Y3Ag2Al9 (Immm); DFT (r2SCAN); V/N: 19 Å^3/atom
KNaBr2 (R-3m); r²SCAN+rVV10; V/N: 30 Å^3/atom
Nb2VRu (P4/mmm); DFT (r2SCAN); V/N: 16 Å^3/atom
BaRh2Zn3 (P6/mmm); DFT (r2SCAN); V/N: 19 Å^3/atom
BaClS (No. 71); r²SCAN+rVV10; V/N: 32 Å^3/atom
kotoite (B2Mg3O6); DFT (r2SCAN); V/N: 9 Å^3/atom [expt.: volume 9.29 Å³/atom (diffraction)]
Cl9RbW3 (No. 147); r²SCAN+U; V/N: 26 Å^3/atom [expt.: volume 24.23 Å³/atom (298 K, diffraction)]
NpSb3Se8Tl3 (No. 166); r²SCAN+rVV10; V/N: 30 Å^3/atom
CN2OTi4 (No. 10); DFT (r2SCAN); V/N: 10 Å^3/atom
C18H8F6N2 (No. 14); r²SCAN+rVV10; V/N: 10 Å^3/atom
MoNbTaV (No. 44); DFT (r2SCAN); V/N: 16 Å^3/atom
Cu6Mg6Zn (No. 191); DFT (r2SCAN); V/N: 16 Å^3/atom
YTe (P63/mmc); r²SCAN+rVV10; V/N: 29 Å^3/atom [expt.: YTe (Fm-3m): volume 28.57 Å³/atom (diffraction)]
HN2Ra2 (No. 15); DFT (r2SCAN); V/N: 23 Å^3/atom
MnZr5 (No. 123); DFT (r2SCAN); V/N: 22 Å^3/atom
AgAu2Mg3Sc2 (No. 115); DFT (r2SCAN); V/N: 19 Å^3/atom